DFT results

crystal  space group  system  method  remark  calculated lowest direct band-gap energy E$_{dir}$ [eV]  lab value
fluorite-type silicon(IV) oxide  -  -  LDA  -  1.831  SiO2 (P42/mnm): optical gap = 8.75 eV (single crystal, 290 K, optical absorption threshold)
InGa$_{4}$As$_{3}$Sb$_{2}$  Cm  -  r2SCAN  -  0.302  -
cubic calcium titanium trioxide  Pm$\bar{3}$m  -  PBEsol  -  2.335  CaTiO3 (orthorhombic perovskite, Pnma): smallest direct gap = 3.5 eV (Gamma-Gamma, approximate)
CsPbI3  Pm-3m  on the lattice of CsPbBr3  r2SCAN  -  0.905  -
SiGe  Pmma  -  r2SCAN  -  0.817  -
ZrSnSe$_{4}$  P$\bar{3}$m1  -  PBE0  -  2.386  -
PbBi$_{2}$ZrO$_{6}$  Pmm2  -  HSE06  -  2.252  -
Ga$_{2}$AlSb$_{3}$  I$\bar{4}$m2  under biaxial strain of -3% in the (001) plane  GW (G0W0 from PBE)  -  1.280  -
Zn$_{2}$SiGeN$_{4}$  Pc  under biaxial strain of -2% in the (001) plane  LDA  -  3.156  -
bismuth vanadium tetraoxide  P4/nbm  under biaxial strain of +2% in the (001) plane  HSE06  -  2.446  -
SrSeS  Cc  cell parameters taken from BaSeS  PBE0@PBE  -  2.556  -
Cs$_{2}$AgTaS$_{4}$  Fddd  -  HSE06@PBE  -  3.831  -
Sr$_{3}$HfTi$_{2}$O$_{9}$  P4/mmm  -  PBE  -  2.098  -
Na$_{6}$GeWO$_{8}$  P2  cell parameters taken from Na$_{6}$SnWO$_{8}$  HSE06  -  4.601  -
AlH3  Pnnm  -1.5% biaxial strain in the (010) plane  HSE06@PBE  -  4.573  unstrained AlH3 (R-3c): optical gap = 3.72 eV (powder, UV-vis diffuse reflectance absorption edge)
3C-SiC  F-43m  -0.5% biaxial strain in the (001) plane  PBE+D3  -  4.596  unstrained SiC (cubic, F-43m): smallest direct gap = 6.0 eV (300 K)
MgScS$_{2}$I  I$\bar{4}$m2  -  PBEsol  -  2.133  -
In$_{2}$AlGaN$_{4}$  P3m1  [11$\bar{2}$0] axis strained uniaxially by +0.8%  PBE0@PBE  -  2.336  -
GeSi$_{2}$C$_{3}$  P6$_{3}$mc  under biaxial strain of -1.6% in the (11$\bar{2}$0) plane  GFN1-xTB (tight binding)  -  3.357  -
GaAl2F9  P-3m1  -  revPBE+D3(BJ)  -  6.130  -
4H-ZnS  P63mc  +2.4% biaxial strain in the (0001) plane  PBE  -  1.831  unstrained ZnS (4H, P63mc): band gap = 3.85 eV
WMoS$_{3}$Se  R3m  under biaxial strain of -1.5% in the (0001) plane  LAK  -  1.333  -
gallium(III) antimonide  -  -  LDA  doubtful: the gap is so narrow that the bands may be crossed or inverted  0.128  band gap = 0.67 eV (direct)
Mo$_{2}$S$_{3}$Te  P3m1  -  HSEsol  -  1.374  -
SnSi3C4  Cm  -  HSE06@PBE  -  3.268  -
Ge4SSeTe2  Pm, no. 6  -1% (010) biaxial strain  AM05  doubtful: the gap is so narrow that the bands may be crossed or inverted  0.210  -
α-trimagnesium dibismuthide  P$\bar{3}$m1  -  r2SCAN  -  0.407  -
Cs2BaSnI6  P4/m  -1% biaxial strain in the (001) plane  HSE06@PBE  -  2.147  -
Mg$_{2}$Pb$_{3}$S$_{4}$Se  Imm2  under biaxial strain of +1% in the (001) plane  rev-vdW-DF2  -  1.169  -
W$_{2}$SSe$_{3}$  P3m1  [1$\bar{1}$00] axis strained uniaxially by -0.75%  rVV10  -  1.204  -
Ge$_{4}$SSe$_{2}$Te  Pm  uniaxially strained by -2.25% along [010], zero transverse strain  B3PW91  -  1.632  -
Pb$_{4}$SeTe$_{3}$  R$\bar{3}$m  [11$\bar{2}$0] axis strained uniaxially by -3%  PBE  -  0.661  -